Simulation summary

When monoclinic ordered HfTe<sub>0.5</sub>Se<sub>1.5</sub> (C2/m, no. 12) is calculated with r²SCAN+rVV10, the bulk modulus B<sub>0</sub> is 32 GPa. We ran r2SCAN on rhombohedral Pb<sub>4</sub>TiIr<sub>3</sub>O<sub>14</sub> (R-3m, no. 166) and found that its magnetization M is 0.00 Bohr magnetons per atom. Experiment gives BaO (NaCl type, Fm-3m) a smallest direct gap of 3.98 eV (single crystal, 2 K, direct gap at X point). Experiment gives BaO (rock salt, Fm-3m) a density of 5.992 g/cm³ (298 K, X-ray density). We ran r²SCAN0 on NiAs-type BaO (P6<sub>3</sub>/mmc, no. 194) and found that its theoretical minimum direct energy gap is 4.82 eV, its mass per unit volume is 6.27 g/cm^3 and its formation energy ΔE<sub>cp</sub> relative to the most competing phases is 19 meV/atom. When rhombohedral GaAlO<sub>3</sub> (R3c, no. 161) is calculated with G0W0 with the Bethe-Salpeter equation (from r²SCAN), the lowest direct excitonic transition energy from G₀W₀ and the Bethe–Salpeter equation is 6.63 eV. When the (20-21) surface of NaNd3SiS7 (P63) is calculated with r2SCAN, the specific surface energy is 0.65 J/m2. Experimentally, LaRhO3 (Pnma) has a volume of 12.43 Å³/atom (294 K, diffraction). We ran HSE06 on rhombohedral LaRhO<sub>3</sub> (R-3c, no. 167) (spin-unpolarized) and found that its average volume per atom is 12.2 Å^3/atom. Experimentally, MgMn2O4 (phase not stated) has a saturation moment per atom of 0.029 μB (4.2 K, approximate). We ran r2SCAN on MgMn2O4 (I41/amd) and found that its magnetization M is 0.00 Bohr magnetons per atom. When Cu6IrO8 (C2/m) is calculated with r2SCAN (remark: the magnetic order is undecided), the magnetization M is 0.05 Bohr magnetons per atom. We ran r²SCAN+D4 on monoclinic LiVO<sub>2</sub>(OH)<sub>2</sub> (P2<sub>1</sub>, no. 4) and found that its elastic shear modulus is 13 GPa and its Young's modulus of elasticity is 34 GPa. We ran PBEsol on orthorhombic UHf<sub>3</sub>C<sub>4</sub> (Cmmm, no. 65) and found that its average volume per atom is 12.9 Å^3/atom. We ran r²SCAN+U on monoclinic Y<sub>2</sub>AlCrO<sub>6</sub> (P2<sub>1</sub>/c, no. 14) and found that its average volume per atom is 10.6 Å^3/atom. We ran r2SCAN on Ni3Cd2Sn (Cm) and found that its average volume per atom is 17.1 Å^3/atom. We ran r²SCAN+rVV10 on the (110) facet of cubic Y<sub>2</sub>Pd<sub>2</sub>O<sub>7</sub> (Fd-3m, no. 227) and found that its ionization energy is 3.78 eV. In the lab, Cr5O12 (Pbcn) shows a formation enthalpy of -2935.1 kJ/mol (298 K). We ran r²SCAN+U on rhombohedral Cr<sub>5</sub>O<sub>12</sub> (R-3, no. 148) and found that its formation energy per atom is -1.84 eV atom⁻¹. We ran r2SCAN on tetragonal ordered Mg<sub>0.8</sub>Cd<sub>0.2</sub>Te (I-4, no. 82) and found that its formation energy per atom is -0.96 eV atom⁻¹. Experiment gives BN (F-43m) a volume of 5.91 Å³/atom (diffraction). When hexagonal BN (P-62c, no. 190) is calculated with r²SCAN+D4, the average volume per atom is 9.2 Å^3/atom. When the (111) surface of PdPtIn2 (Fm-3m) is calculated with r2SCAN, the E<sub>vac</sub> − E<sub>F</sub> is 4.44 eV. We ran r2SCAN on monoclinic TiAg<sub>2</sub>Au (P2/m, no. 10) and found that its maximum local magnetic moment is 0.99 μB, its J<sub>s</sub> is 0.00 T, its absolute DOS spin polarization at E<sub>F</sub> is 0.00 % and its ferromagnetic stabilization energy relative to the lowest competing magnetic order is -6.3 meV per magnetic atom. When tetragonal Ta<sub>2</sub>V<sub>2</sub>WMo<sub>2</sub>As<sub>2</sub> (I4/mmm, no. 139) is calculated with r²SCAN+rVV10, the formation energy per atom is -0.28 eV atom⁻¹. Experiment gives UO2(SeO3) (P21/m) a formation enthalpy of -1520 kJ/mol (298.15 K, National Bureau of Standards evaluation of thermochemical measurements). We ran r²SCAN+rVV10 on UO2(SeO3) (P21/m) and found that its formation energy per atom is -2.23 eV atom⁻¹. When tetragonal In<sub>4</sub>Ga<sub>5</sub>P<sub>9</sub> (I-4m2, no. 119) is calculated with r2SCAN, the formation energy per atom is -0.43 eV atom⁻¹. We ran r2SCAN on the (10-1) facet of triclinic PbLa<sub>7</sub>GaAl<sub>7</sub>O<sub>24</sub> (P1, no. 1) and found that its specific surface energy is 1.46 J/m2. In experiments on LiI (Fm-3m), the density is 4.06 g/cm³ (298 K) and the cohesive energy is 536.62 kJ/mol (standard enthalpy of atomisation at 298 K). When cubic LiI (Fm-3m, no. 225) is calculated with r²SCAN+rVV10, the mass per unit volume is 4.17 g/cm^3, the formation energy ΔE<sub>cp</sub> relative to the most competing phases is -940 meV/atom and the E<sub>coh</sub> is 2.89 eV atom⁻¹. We ran r²SCAN+U+rVV10 on orthorhombic CuTcO<sub>4</sub> (Pbcn, no. 60) and found that its formation energy per atom is -1.28 eV atom⁻¹. When the (10-12) facet of trigonal Fe<sub>2</sub>Co (P-3m1, no. 164) is calculated with r2SCAN, the specific surface energy is 2.67 J/m2. When MgZnPN3 (Cc) is calculated with r²SCAN+rVV10, the formation energy per atom is -0.89 eV atom⁻¹. We ran HSE06 on orthorhombic Lu<sub>2</sub>SeS<sub>2</sub> (Fddd, no. 70) and found that its theoretical minimum direct energy gap is 2.15 eV and its theoretical E<sub>g</sub> (with SOC) is 2.09 eV. We ran r²SCAN+rVV10, against HSE06's band edges on N on Se's site in ZnInAl2AsSe4 (P1) and found that its distance of the deepest charge transition level from the closer band edge is 0.49 eV and its ionisation energy of the N acceptor (E<sub>A</sub> − E<sub>VBM</sub>) is 0.49 eV. When rhombohedral Sr<sub>16</sub>Ti<sub>15</sub>PoO<sub>48</sub> (R-3, no. 148) is calculated with r2SCAN, the theoretical E<sub>g</sub> (with SOC) is 1.54 eV. We ran RPBE on the (100) facet of monoclinic Pd<sub>3</sub>Sn<sub>2</sub>Ge (P2<sub>1</sub>/c, no. 14) (remark: on (100), nearest to Pd and Sn) and found that its RPBE dissociative adsorption energy of CH<sub>4</sub> (adjacent fragments) is 1.10 eV. Measurements on ZnSnP2 (chalcopyrite, I-42d) find a density of 4.53 g/cm³ (from lattice constants). We ran r²SCAN+rVV10 on trigonal ZnSnP<sub>2</sub> (P31m, no. 157) and found that its mass per unit volume is 4.56 g/cm^3, its formation energy ΔE<sub>cp</sub> relative to the most competing phases is 28 meV/atom and its E<sub>coh</sub> is 3.30 eV atom⁻¹. We ran r2SCAN on the (10-1) facet of monoclinic HfMo<sub>7</sub> (C2/m, no. 12) and found that its specific surface energy is 2.83 J/m2.